First-principles data

r2SCAN+rVV10 gives trigonal MnNiPdSe6 (space group P312) (remark: not the ground state) a min. optical phonon freq. at Γ (imag. as negative) of 91.90 cm^-1.
GFN1-xTB (tight binding) predicts that h-BN ([1-100] axis strained uniaxially by -0.75%) has a strain energy of 1.262 meV atom⁻¹ and a uniaxial normal stress (compression negative) of -5.796 GPa.
DFT-PBEsol gives tetragonal BeZn3Se4 (space group I-42m) an atomic volume of 20.9 A^3/atom.
DFT-HSE06 gives BaYTe2 (space group P4/mmm) (remark: doubtful: it includes the strain energy of another functional's geometry) a ΔEf of -1.60 eV atom⁻¹.
HISS predicts that tetragonal NbNi (space group P4/mmm) (lattice parameters set to VNi values) has a magnetic moment per atom of 0.21 μ_B/atom.
DFT-PBEsol gives arsenopyrite-type IrN2 ([010] axis strained uniaxially by -2.4%) a min. optical phonon freq. at Γ (imag. as negative) of 178.8 cm^-1.
PBEsol+D3 predicts that β-Ge3N4 (space group P63/m) has a calculated band gap of 2.17 eV.
r2SCAN+rVV10 predicts that trigonal Fe7Al2 (space group P-3m1) has an atomic volume of 11.9 A^3/atom.
DFT-HSE06 gives rhombohedral Pt2NiCuAl2 (space group R3m) an average DOS within approximately ±0.2 eV of the Fermi level of 0.296 states/eV per atom.
Stillinger-Weber (force field) gives tetragonal Zn4SSe2Te (space group I-42m) a K0 of 76 GPa.
SCAN+rVV10 gives tetragonal CaCuTeF (space group P4/nmm) a ΔEf of -2.06 eV atom⁻¹.
r2SCAN+SOC gives orthorhombic TiNb3Pd8 (space group Immm) (remark: doubtful: it includes the strain energy of another functional's geometry) an excess enthalpy over a mechanical mixture of I4/mmm NbPd2 and I4/mmm TiPd2 of -9.344 meV atom⁻¹.
Stillinger-Weber (force field) gives tetragonal ordered ZnS0.25Se0.75 (space group I-42m) ([001] axis strained uniaxially by +2%) an atomic volume of 22.2 A^3/atom.
rSCAN gives V2C (space group P-31m) an atomic volume of 10.8 A^3/atom. When V2C (Pbcn) is measured, the volume is 10.99 Å³/atom (diffraction).
HSE12 gives monoclinic La3AsP (space group C2/m) an atomic volume of 32.9 A^3/atom.
SOGGA gives trigonal BTeF (space group P3m1) (remark: doubtful: it includes the strain energy of another functional's geometry) a ΔEf of -1.00 eV atom⁻¹.